DFT results

When CuGaO2 in Cmc21 is calculated with DFT (PBEsol) (remark: doubtful), the density of states within about 0.2 eV of the Fermi level is 0.106 states/eV per atom. We ran PBE+D3(BJ) on FeTaS4 in P-6m2 and found that its net magnetic moment is 0.24 μB/atom. When orthorhombic VSnS4 in #65 (under 3 GPa) is calculated with DFT (PBE), the volume is 20.5 Å³/atom. We ran GFN1-xTB (tight binding) on Ge3C5 in P-43m and found that its bulk modulus is 215 GPa. When hexagonal HfZr5N6 in #187 ((11-20)-plane biaxial strain: +2.4%) is calculated with PET-OMat-S (machine-learned potential), the volume is 12.5 Å³/atom. We ran DFT (PBE) on trigonal HfSiC2 in #156 (remark: doubtful) and found that its hole mass (harmonic mean over directions) is 3.017 m_e. We ran SevenNet-l3i5 (machine-learned potential) on perovskite MgGeO3 in #62 (remark: without LO-TO splitting) and found that its highest zone-center phonon frequency is 709 cm-1. Measurements on MgGeO3 (R-3) find a highest zone-centre phonon of 722 cm⁻¹ (powder, Raman and infrared spectroscopy). When monoclinic Ge2HfN4 in #6 (biaxially strained by +4.5% in the (010) plane, cell otherwise fixed) is calculated with PET-OMAD-S (machine-learned potential), the energy relative to the unstrained cell is 57.76 meV/atom and the mean in-plane stress, positive in tension is 13.99 GPa. We ran PBE+D3(BJ) on hexagonal WMoN2Br2 in #187 (under 15 GPa) and found that its volume is 13.0 Å³/atom. When trigonal MgZnPI in #156 (under 8 GPa) is calculated with HSE06@PBE, the calculated band gap is 2.12 eV. We ran PET-MAD-S 1.6+D3(BJ) (machine-learned potential) on trigonal Zn2NCl in #156 and found that its lowest optical phonon at the zone centre (negative if imaginary) is 79.08 cm⁻¹. We ran MACE-MPA-0 (machine-learned potential) on smithsonite (ZnCO3) ((0001)-plane biaxial strain: +1.5%) and found that its volume is 10.0 Å³/atom. When unstrained ZnCO3 (R-3c) is measured, the volume is 9.39 Å³/atom (diffraction). We ran AM05 on trigonal InBNSb in #156 and found that its volume is 17.0 Å³/atom. When trigonal GeSi3C3Sn in #156 (under 6 GPa) is calculated with DFT (PBEsol), the lattice constant a is 3.043 Å, the lattice constant c is 13.11 Å, the density is 4.921 g/cm³ and the mean distance to the nearest neighbour is 1.979 Å. When GaBPSb in P3m1 (-1.6% biaxial strain in the (10-10) plane) is calculated with DFT-LDA, the lowest optical phonon at the zone centre (negative if imaginary) is 69.16 cm⁻¹. We ran DFT (PBE) on monoclinic Ga6N5P in #8 (remark: doubtful: it includes the strain energy of another functional's geometry) and found that its formation energy is -0.32 eV/atom. When GeSi2O6 in C222 (-1% biaxial strain in the (001) plane) is calculated with rigid-ion Morse (force field), the volume is 14.8 Å³/atom. When CdHgZnSe3 in P3m1 is calculated with Stillinger-Weber (force field), the lowest optical phonon at the zone centre (negative if imaginary) is 25.13 cm⁻¹. When rhombohedral MgCdSiGeO6 in #146 is calculated with revPBE (remark: doubtful: it includes the strain energy of another functional's geometry), the formation energy is -1.70 eV/atom. We ran WC on perovskite CaTiO3 in #62 and found that its volume is 11.1 Å³/atom. In experiments on CaTiO3 (Pnma), the volume is 11.18 Å³/atom (diffraction). When A15 Nb3Ge in Pm-3n (-2% biaxial strain in the (110) plane) is calculated with RPBE, the density of states within about 0.2 eV of the Fermi level is 1.272 states/eV per atom. We ran DFT (PBE) on AgCrSe2 in R3m and found that its net magnetic moment is 0.75 μB/atom. As measured, it has a saturation moment per atom of 0.7 μB (hexagonal delafossite-type, polar R3m, single crystal, in a saturating field, pulsed-field magnetization). We ran MACE-MPA-0 (machine-learned potential) on orthorhombic PdNiSi2 in #26 (uniaxial [001] strain of +2%) and found that its volume is 13.4 Å³/atom. When trigonal Cu2AlGaO4 in #164 ((0001)-plane biaxial strain: -3%) is calculated with DFT (PBE) (remark: doubtful), the strain normal to the (0001) plane is 1.073 %.